- La2YAlO6 (R-3, #148): LDA V/N 12.5 Å3/atom
- delta-AuSn, uniaxial [0001] strain of +1%: HSE12 V/N 23.0 Å3/atom [measured: unstrained AuSn (P63/mmc): volume 22.35 Å³/atom (diffraction)]
- AgCuGa2O4 (P-6m2, #187), under 3 GPa: r²SCAN-L V/N 11.4 Å3/atom
- KBiW2O8 (I-4, #82): r2SCAN V/N 14.2 Å3/atom
- WNbCN (Pmma, #51): PBEsol V/N 10.3 Å3/atom
- BaSbO3 (R3): r²SCAN+D4 V/N 17.0 Å3/atom
- Sn3Pb3Si2 (P3m1, #156), (0001) plane strained biaxially by +0.5%: PBEsol V/N 33.0 Å3/atom
- NbMoSi4 (C2/m, #12), under 6 GPa: r²SCAN+D3(BJ) V/N 13.4 Å3/atom
- ZnTe (P6422, #181), (11-20) plane strained biaxially by -2.4%: PBEsol V/N 24.5 Å3/atom [measured: unstrained ZnTe (F-43m): volume 28.22 Å³/atom (diffraction)]
- α-Sn: LDA V/N 33.7 Å3/atom [measured: volume 34.19 Å³/atom (diffraction)]
- BiTiO3 (R-3c, #167): MACE-MPA-0 (machine-learned potential) V/N 12.5 Å3/atom
- delafossite CuGaO2 (R-3m, #166): MACE-MPA-0 (machine-learned potential) V/N 11.5 Å3/atom [measured: volume 11.32 Å³/atom (diffraction)]
- Hf2V3Co (R-3m, #166), uniaxial [11-20] strain of +1%: HSE06 V/N 15.4 Å3/atom
- SrZrSi2O7 (C2, #5), (001) plane strained biaxially by +2%: r²SCAN+D3(BJ) V/N 13.0 Å3/atom [measured: unstrained SrZrSi2O7 (P21/c): volume 13.28 Å³/atom (295 K, diffraction)]
- Tl2PbCl6 (P-3m1, #164): PET-OMat-S (machine-learned potential) V/N 33.8 Å3/atom
- TiCuAl6 (P4/mmm, #123): rMS-RPBEl V/N 15.5 Å3/atom
- Pb5SnS5Se (P3m1), +3.6% biaxial strain in the (0001) plane: PET-MAD-S 1.6 (machine-learned potential) V/N 27.7 Å3/atom
- ordered Sc0.25Al0.75N (R3m, #160): vdW-DF V/N 11.9 Å3/atom
- AgAu2Cu5 (Cmmm, #65): HSE06 V/N 14.1 Å3/atom
- Sc3Rh2In3 (P-62m, #189): r2SCAN V/N 19.7 Å3/atom
- Cu2Pt3 (P-3m1, #164): PET-OMAD-S (machine-learned potential) V/N 14.6 Å3/atom
- GeCu2O4 (Fddd, #70), (110) plane strained biaxially by -1%: PBEsol (remark: doubtful: it relaxed to a cell whose proportions differ from the given one's by over 8%) V/N 10.8 Å3/atom
- MnP (Cmcm, #63): r2SCAN V/N 11.3 Å3/atom [measured: MnP (Pnma): volume 12.34 Å³/atom (diffraction)]
- Ga2S2BrI (Pmm2): PET-OMat-S+D3(BJ) (machine-learned potential) V/N 24.8 Å3/atom
- TiPdCuIn (F-43m): OFR2 V/N 15.5 Å3/atom
- CuAl2-type Ta2Ni (I4/mcm), -1.5% biaxial strain in the (001) plane: EAM (force field) V/N 15.3 Å3/atom [measured: unstrained Ta2Ni (I4/mcm): volume 15.69 Å³/atom (diffraction)]
- Cu3O (P-31m), at 6 GPa: SevenNet-l3i5 (machine-learned potential) (remark: doubtful: it relaxed to a cell whose proportions differ from the given one's by over 8%) V/N 10.5 Å3/atom
- Ti3S2Se4 (P3m1, #156), (0001) plane strained biaxially by +1%: optB88-vdW V/N 21.9 Å3/atom
- CrHfAs2 (P-3m1, #164), (0001) plane strained biaxially by +2%: PBEsol V/N 17.9 Å3/atom
- AgCoIn2Bi2 (F222, #22): r2SCAN V/N 23.1 Å3/atom
- Ta5W (P2/m, #10): PBEsol V/N 17.3 Å3/atom
- YV2Al4 (I4/mmm, #139): r2SCAN V/N 16.7 Å3/atom